Within PET-OMat-S (machine-learned potential), CeAg2Si2 in #139 is found to have a volume of 19.2 Å³ per atom. Experimentally, CeAg2Si2 (I4/mmm) has a volume of 19.19 Å³/atom (diffraction).